Experimentally, TlSbS2 (P-1) has an electronic permittivity of 10.732 (300 K, refractive index dispersion). r²SCAN+rVV10 with independent particles and r²SCAN+rVV10's gap gives weissbergite (TlSbS2) (at the r2SCAN+rVV10 geometry) an ion-clamped dielectric constant of 10.1.
In experiments on RbAuCl4 (C2/c), the volume is 29.33 Å³/atom (diffraction). HSE06+D3 predicts that monoclinic RbAuCl4 (space group C2/c, no. 15) has a volume of 28 Å³ per atom.
rVV10 predicts that monoclinic Ba3Sr2Ti5O15 (space group C2/m, no. 12) has a heat of formation of -3.4 eV atom⁻¹.
As measured, Sr3Cu2Sc2O5S2 (I4/mmm) has a = 4.07, c = 26.02 Å (powder X-ray diffraction). vdW-DF3-opt2 predicts that tetragonal Sr3Cu2Sc2O5S2 (space group I4/mmm, no. 139) has a unit-cell parameter a of 4.066 Å and a c-axis length of 25.713 Å.
When SnSe (Pnma) is measured, the shear modulus is 16 GPa (α), the Young's modulus is 39 GPa (α) and the Poisson's ratio is 0.37 (ultrasonic pulse echo). revPBE+D3 gives orthorhombic SnSe (space group Pnma, no. 62) an isotropic shear modulus of 25.5 GPa, a polycrystalline Young's modulus E of 62.6 GPa, a ν (polycrystalline) of 0.229, an elastic stiffness constant C11 of 84.0 GPa, an elastic stiffness constant C12 of 14.0 GPa and an elastic stiffness constant C13 of 17.4 GPa.
rVV10 predicts that layered LiVO2 has a computed E_gap of 0.0 eV.
In the lab, ScPt3 (Pm-3m) shows a = 3.958 Å (ordered Cu3Au type). AM05 gives L12 ScPt3 (space group Pm-3m, no. 221) a unit-cell parameter a of 3.944 Å.
Experimentally, CdSiO3 (P21/c) has a formation enthalpy of -1189 kJ/mol (monoclinic, 298 K). DFT-PBEsol predicts that CdSiO3 (space group P21/c) has a heat of formation of -2.2 eV atom⁻¹.
revTPSS gives chalcopyrite AgFeSe2 (space group I-42d) (remark: in its own antiferromagnetic order) a magnetic moment per atom of 0.0 μB/atom.
Experiment gives Tl2O3 (Ia-3) a volume of 14.62 Å³/atom (diffraction). BLYP gives cubic Tl2O3 (space group Ia-3, no. 206) a volume of 16 Å³ per atom.
When NiI2 (R-3m) is measured, the formation enthalpy is -22.4 kcal/mol (298 K). BLYP gives CdCl2-type NiI2 (remark: it relaxed far from the starting structure) a heat of formation of -0.1 eV atom⁻¹.
revPBE gives hexagonal V2CAs (space group P63/mmc, no. 194) a volume of 12 Å³ per atom.